Calculated properties

| compound | symmetry | case | method | remark | result | experimental value |
|---|---|---|---|---|---|---|
| Sr2ZnBi2 | Ibam | - | RPBE | doubtful: it includes the strain energy of another functional's geometry | E_form -0.67 eV/atom | - |
| Ce2NiZrO6 | Fm-3m | - | SevenNet-0 (machine-learned potential) | - | lowest zone-centre optic mode frequency (negative when imaginary) -294.8 cm-1 | - |
| RuCuAl | F-43m | - | PET-OMat-S (machine-learned potential) | without LO-TO splitting | ω_max(Γ) 280 cm-1 | - |
| MoPt2-type VPt2 | - | - | MACE-MPA-0 (machine-learned potential) | - | volume 14.7 Å³/atom | volume 14.39 Å³/atom (diffraction) |
| Ca5As3H | P6_3/mcm | +2% (0001) biaxial strain | PBEsol | - | length of lattice vector a 8.559 Å; lattice parameter c 6.462 Å; density ρ 3.452 g/cm3; mean nearest-neighbor separation 2.846 Å; minimum first-shell coordination distance d_min of Ca 2.663 Å; distance from Ca to its farthest first-shell neighbor 3.659 Å | - |
| Y3Sc4InN8 | Pm | - | HSE06 | - | computed direct gap E_g,dir 1.502 eV | - |
| Sr2ZrSnO6 | Fm-3m | - | PBEsol | - | volume 13.7 Å³/atom | - |
| InBSb2 | R3m | - | PET-OMat-S (machine-learned potential) | - | lowest zone-centre optic mode frequency (negative when imaginary) 35.72 cm-1 | - |
| GeSb2Se4 | R3m | - | rVV10 | - | polycrystalline shear modulus in the Voigt-Reuss-Hill approximation 22.70 GPa; Young's modulus (Voigt–Reuss–Hill average) 57.03 GPa; elastic stiffness constant C11 84.37 GPa; elastic stiffness constant C12 25.94 GPa; elastic stiffness constant C13 25.12 GPa; elastic stiffness constant C33 45.50 GPa | - |
| Sc3Y2N5 | I4/mmm | - | BLYP | doubtful: the gap is so narrow that the bands may be crossed or inverted | computed direct gap E_g,dir 0.181 eV | - |
| HfO2 | P42/nmc | -0.75% biaxial strain in the (001) plane | PBE | - | volume 11.1 Å³/atom | unstrained HfO2 (P21/c): volume 11.53 Å³/atom (diffraction) |
| 2H-SiC | - | starting from the wurtzite structure | PBE | - | B_0 215 GPa | SiC (β (cubic), F-43m): bulk modulus 210 GPa |
| Ta2AlGe | Immm | - | PBE | - | E_form -0.13 eV/atom | - |
| ordered In0.5Al0.5P | P3m1 | - | PBEsol | - | volume 22.8 Å³/atom | - |
| SnPbS4 | I-4 | - | PBEsol | - | volume 27.4 Å³/atom | - |
| InS | - | 2D sheet | HSE06@PBE | - | ionization energy 6.85 eV | - |